Crystal  Symmetry  System  Functional  Remark  Work function [eV]  measured
Li5Sn2  R-3m  (0001) surface, 6.6 Å film  GGA-PBE  -  2.83  -
TaWN2  P-6m2  (11-20) surface, 4.4 Å film  GGA-PBE  -  4.04  -
Hf₂Ag(001)  No. 139  17.7 Å thick  r²SCAN  -  3.89  -
Mo₃CrN₄(112̄0)  No. 187  7.0 Å thick  r²SCAN  doubtful  4.27  -
TiPdGe  P-62m  (10-10) surface, 9.5 Å film  GGA-PBEsol  -  4.53  -
CoAg  -  (112̄0)-oriented film, ~8 Å slab cut parallel to {110} of the cubic parent structure, with Pd occupying the outermost Ag sites  LDA  -  4.83  -
beta-MoTe₂  -  2D sheet, number of layers: 2  PBE+D3(BJ)  -  4.43  MoTe2 (1T' (monoclinic), P21/m): work function 4.5 eV (film, UPS)
PtTe(101̄1)  No. 166  13.5 Å thick  GGA-PBEsol  -  4.80  -
CoPtSi2  Pmc21  (010) surface, 5.9 Å film  GGA-PBE  -  4.54  -
R8 Ge(112̄0)  -  17.5-Å-thick slab passivated with hydrogen  GGA-PBEsol  -  4.22  -
YN  -  (001)-oriented film, thickness ~12 Å, La replacing the outermost Y atoms  GGA-PBE  -  1.83  -
FeSe  P4/nmm  sheet, 2 layers  LDA  doubtful  4.60  FeSe (P4/nmm): work function 5.05 eV (on the (001) face, by laser photoemission, on a cleaved crystal)
WGeSi(110)  No. 107  4.6 Å thick  GGA-PBEsol  -  4.56  -
AuAg₃  -  (0001)-oriented film, thickness ≈ 7 Å  GGA-PBE  -  4.63  -
FeB-type HfSi(100)  No. 62  10.3 Å thick  GGA-PBEsol  -  2.51  -
fluorite-type PtAl₂(111)  -  6.8 Å thick  GGA-PBEsol  -  4.16  -
TaW₂  -  (101̄0)-oriented film, ~8 Å slab cut parallel to {211} of the cubic parent structure, with Nb occupying the outermost W sites  GGA-PBE  -  3.53  -
AuCuSn₂(101̄0)  No. 164  3.7 Å thick  PBE+D3  -  4.31  -
Ti2HfCN2  Imm2  (010) surface, 6.5 Å film  GGA-PBEsol  -  3.09  -
full-Heusler MnCo₂Si(110)  -  3.9 Å thick  GGA-PBE  -  4.65  -
C  R-3m  sheet, 3 layers  r²SCAN+rVV10  -  4.33  C (graphene, P63/mmc): work function 4.6 eV (monolayer)
Sr  -  (101̄0)-oriented film, thickness ≈ 11 Å  vdW-DF-cx  -  2.68  -
SnCuO₂  -  2D sheet  GGA-PBE  -  5.15  -
ordered Ta₀.₅Nb₀.₅Se₄(110)  No. 89  12.5 Å thick  LDA  -  4.17  -